First-principles data

| formula | space group | system | method | remark | result | observed |
|---|---|---|---|---|---|---|
| LiPO2 | P4mm, no. 99 | - | DFT-LDA | - | computed smallest direct gap 1.510 eV | - |
| GeO2 | P6422 | on the lattice of TiO2 | HSE | - | computed smallest direct gap 3.353 eV | unstrained GeO2 (rutile, P42/mnm): band gap 4.68 eV (10 K, optical absorption) |
| Ni2PdIrSi4 | Pm, no. 6 | - | GGA-PBEsol | - | volumetric mass density 8.378 g cm⁻³; mean nearest-neighbour distance 2.318 angstrom; cell parameter a 5.394 angstrom; lattice parameter b 3.299 angstrom; lattice constant c 5.884 angstrom; β angle of the conventional unit cell 90.24 degrees | - |
| TaNO | C2/m, no. 12 | - | PET-MAD-S 1.6 (machine-learned potential) | - | atomic volume 13.4 Å³/atom | volume 13.51 Å³/atom (diffraction) |
| wurtzite CdSe | P63mc | - | GGA-PBE | - | stiffness matrix element C13 30.66 GPa; stiffness matrix element C33 73.49 GPa; stiffness matrix element C44 12.68 GPa; Poisson's ratio ν_H in the Hill approximation 0.352; v_L (polycrystal) 3.466 km s⁻¹; polycrystalline shear wave velocity 1.658 km s⁻¹ | C13 39.3 GPa (at room temperature, on a single crystal), C33 84.51 GPa (wurtzite, single crystal, 298 K, adiabatic), C44 13.4 GPa (hexagonal, single crystal, 298 K), Poisson's ratio 0.37, longitudinal speed of sound 3.86 km/s (single crystal, 300 K, piezoelectrically active mode), transverse speed of sound 1.59 km/s |
| CrWO4 | Immm, no. 71 | - | DFT-LDA | - | maximum site-projected spin moment 2.512 Bohr magnetons | - |
| Ag4AsI | I4/mmm | - | DFT-LDA | - | electronic DOS in a window of about ±0.2 eV centered on the Fermi energy 0.366 states/eV per atom | - |
| ordered Cd0.5Zn0.5O | P-4m2, no. 115 | [100] axis strained uniaxially by -1.5% | GGA-PBEsol | - | wavenumber of the lowest-lying optical phonon at the Brillouin zone centre (negative if imaginary) 90.58 1/cm | - |
| VTiO4 | P2_1/c, no. 14 | -1% biaxial strain parallel to (001) | PET-OMat-S (machine-learned potential) | - | energy difference ΔE with respect to the unstrained lattice 2.500 meV atom⁻¹; mean in-plane normal stress in the tension-positive convention -3.785 GPa | - |
| MgO | - | free-standing 2D crystal | GGA-PBEsol | - | electron affinity (EA) 1.97 eV | - |
| NbAg3S4 | P-43m, no. 215 | - | r²SCAN | without LO-TO splitting | maximum zone-center phonon frequency (no LO-TO splitting) 390 1/cm | - |
| Al4CuIr | P4/mmm, no. 123 | - | GGA-PBEsol | doubtful: the k-mesh, or the interpolation on it, may be too coarse | electronic DOS in a window of about ±0.2 eV centered on the Fermi energy 0.412 states/eV per atom | - |
| beta-Si3N4 | P63/m | +1% biaxial strain in the (0001) plane | PET-OMat-S (machine-learned potential) | - | energy difference ΔE with respect to the unstrained lattice 3.472 meV atom⁻¹; mean in-plane normal stress in the tension-positive convention 5.179 GPa | - |
| SC16 AlAs | - | - | GGA-PBE | - | atomic volume 21.7 Å³/atom | AlAs (F-43m): volume 22.67 Å³/atom (diffraction) |
| BiAlScLaO6 | Pm, no. 6 | - | DFT-LDA | - | computed smallest direct gap 1.918 eV | - |
| wurtzite AlN | P6_3mc, no. 186 | [11-20] axis strained uniaxially by +3% | r²SCAN | - | direction-averaged hole mass m_h (harmonic mean) 0.675 m_e; energy difference ΔE with respect to the unstrained lattice 9.554 meV atom⁻¹; applied uniaxial stress (σ > 0 for tension) 9.771 GPa | - |
| Sn2Cu3Ag3 | Pm, no. 6 | [001] axis strained uniaxially by +1% | GGA-PBE | - | atomic volume 17.4 Å³/atom | - |
| Mg2H2GeO5 | Imm2 | +1.5% shear strain between [010] and [001] | MACE-MPA-0 (machine-learned potential) | - | energy difference ΔE with respect to the unstrained lattice 0.110 meV atom⁻¹; τ 0.184 GPa | - |
| Ge3Si13 | Pm | - | GGA-PBEsol | - | electron band mass 0.26 m_e | - |
| B2PN | - | sheet, +3% biaxial strain in its plane | r²SCAN | without LO-TO splitting | maximum zone-center phonon frequency (no LO-TO splitting) 1126 1/cm | - |
| Au2ZnSnSe4 | I-42m | - | PET-OMat-S (machine-learned potential) | without LO-TO splitting | maximum zone-center phonon frequency (no LO-TO splitting) 193 1/cm | - |
| Pb4CuSe4S4 | R3m, no. 160 | - | RPBE | - | atomic volume 30.0 Å³/atom | - |
| Ga3AlAs4 | Amm2 | -1.5% uniaxial strain along [001] | GGA-PBE | - | direction-averaged hole mass m_h (harmonic mean) 0.079 m_e; energy difference ΔE with respect to the unstrained lattice 1.272 meV atom⁻¹; applied uniaxial stress (σ > 0 for tension) -1.084 GPa | - |
| V2TiBaO8 | I-4m2, no. 119 | at 1.5 GPa | DFT-LDA | - | atomic volume 12.9 Å³/atom | - |